Calculated properties

Calculations on orthorhombic Sn2Sr3GeF18 (space group Immm) with HSE06 yield a cell volume per atom of 20.3 Å3/atom.
Calculations on Sc6Sn2N (space group Fm-3m) with BEEF-vdW yield a cell volume per atom of 20.2 Å3/atom.
With PET-OMat-S (machine-learned potential), we obtain for Mn3Fe2Co6Ge (space group Imm2) a cell volume per atom of 11.7 Å3/atom.
Calculations on MgSn4Se5 (space group C2/m) with HSE06 yield a cell volume per atom of 26.2 Å3/atom.
Calculations on Au6Ag5Ge (space group C2/m) with MACE-MPA-0 (machine-learned potential) yield a cell volume per atom of 18.0 Å3/atom.
With r2SCAN+D4, we obtain for rhombohedral Bi2AuRb2Cs3 (space group R-3m) a cell volume per atom of 44.8 Å3/atom.
With MS-PBEl, we obtain for Cd2SnGePSb3 (space group P1) a cell volume per atom of 30.9 Å3/atom.
Calculations on hexagonal VTi2C (space group P63/mmc) with r²SCAN yield a cell volume per atom of 13.3 Å3/atom.
With PBEsol, we obtain for tetragonal NiAsO4 (space group I41md) a cell volume per atom of 9.2 Å3/atom.
With MEAM (force field), we obtain for tetragonal PtV2 (space group I4/mmm) a cell volume per atom of 14.2 Å3/atom.
With vdW-DF3-opt2, we obtain for Sc4Sb3S (space group Cmmm) a cell volume per atom of 23.0 Å3/atom.
With r²SCAN, we obtain for Cs3RbBr4F4 (space group Amm2) a cell volume per atom of 30.0 Å3/atom.
With HSE06, we obtain for triclinic HgZn3Ba8O12 (space group P1) a cell volume per atom of 18.0 Å3/atom.
With r²SCAN, we obtain for monoclinic AlRu2Co2Ti3 (space group C2/m) a cell volume per atom of 13.5 Å3/atom.
Calculations on orthorhombic RuSrO3 (space group Imma) with SevenNet-l3i5 (machine-learned potential) yield a cell volume per atom of 12.6 Å3/atom. Experiment gives RuSrO3 (Pnma) a volume of 12.08 Å³/atom (diffraction).
Calculations on trigonal TaWVC3 (space group P3m1) with PBEsol yield a cell volume per atom of 10.0 Å3/atom.